Simulation summary

crystal & symmetry & system & method & theoretical E_g [eV] & measured \\
\hline
SiGeO4 & P2_1, #4 & - & GGA-PBE & 4.5 & - \\
HScO2 & Pa-3, #205 & - & GGA-PBEsol & 4.1 & - \\
ZnCdMg2O4 & R3m, #160 & - & GGA-PBE & 1.4 & - \\
AlGaTi2 & Pmmm, #47 & +2% (001) biaxial strain, out-of-plane dimension fixed & LDA & 0.0 & - \\
NbP & P-6m2, #187 & - & LDA & 0.0 & NbP (I41md): band gap 0 eV (a metal, no gap) \\
AlCoCu2 & P3m1, #156 & - & LDA (VWN) & 0.0 & - \\
InPdMg2 & F-43m, #216 & - & r²SCAN & 0.0 & - \\
Ga2Al5BN8 & P3m1 & - & GGA-PBE & 2.9 & - \\
ZnAgLuP2 & P3m1, #156 & - & HSE06@PBE & 1.0 & - \\
Bi2Mg2Ca & P-3m1, #164 & - & GW (G₀W₀@PBE) & 1.0 & - \\
S & P3_221, #154 & - & r²SCAN+D4 & 2.3 & S (Fddd): band gap 2.65 eV (298 K) \\
Ga5PAs4 & R3m, #160 & - & PBE0 & 2.3 & GaP0.2As0.8 (alloy, F-43m): band gap 1.65 eV (300 K, direct, electroreflectance) \\